Simulation summary

| Formula | Space group | Case | Method | Remark | Result | measured |
|---|---|---|---|---|---|---|
| Co6NiTa2V2 | P3m1 | -3% biaxial strain in the (0001) plane | HSEsol | - | theoretical band gap 0.00 eV | - |
| MnFe₂PtNi₄ | P4/mmm, tetragonal | - | DFT-PBEsol | doubtful | magnetocrystalline anisotropy (positive for an easy axis) -0.399 meV/atom; magnetocrystalline anisotropy per volume (positive for an easy axis) -5.578 MJ/m³ | - |
| Tl₂RhF₆ | Fm3̄m, cubic | -1% uniaxial strain parallel to [110] | DFT-HSE06 | - | net magnetic moment 0.11 μB per atom | - |
| 1T-hafnium(IV) selenide | - | shear strain of +1.12% between the [112̄0] and [11̄00] directions | GW (G₀W₀@HSE06) | - | theoretical smallest direct gap 2.522 eV | unstrained HfSe2 (1T, P-3m1): smallest direct gap = 2.02 eV (reflectivity) |
| Fe₃N₈ | R3̄m, rhombohedral | parallel spin configuration | DFT-r2SCAN | - | volume 9.0 Å³ per atom | - |
| ReFeRhGe | F-43m | - | WC | - | formation energy 0.24 eV per atom | - |
| Zr2NiAs2 | P63/mmc | - | DFT (LDA) | - | formation energy -1.13 eV per atom | - |
| δ-tantalum mononitride | Fm3̄m, cubic | at 2.5 gigapascals | DFT-PBEsol | - | density of states within about 0.2 eV of the Fermi level 0.404 states/eV per atom; mean Fermi velocity 10.02 10⁵ m/s | - |
| Ni₉AuBi₂ | P4/mmm, tetragonal | - | DFT-PBEsol | - | density of states within about 0.4 eV of the Fermi level 1.210 states/eV per atom; spin polarisation near the Fermi level -13.81 %; largest spin moment on one atom 0.341 μB | - |
| B2 CoGa | - | - | DFT-r2SCAN | - | lattice constant a 2.844 Å; density 9.286 g/cm³; mean distance to the nearest neighbour 2.463 Å; shortest distance from Ga to its first shell of neighbours 2.463 Å; longest distance from Ga to its first shell of neighbours 2.463 Å | a = 2.86 Å (B2) |
| C₂H₆Hg₂O₆Se₂ | C2/c, monoclinic | at 6 gigapascals | HSE06+D3 | - | lattice constant a 14.23 Å; lattice constant b 8.043 Å; lattice constant c 8.606 Å; density 5.751 g/cm³; mean distance to the nearest neighbour 1.465 Å; mean distance from the Se site to its 3 nearest neighbours 1.636 Å | - |
| carbon disulphide | Pnma, orthorhombic | - | r2SCAN+D3(BJ) | - | volume 26.0 Å³ per atom | - |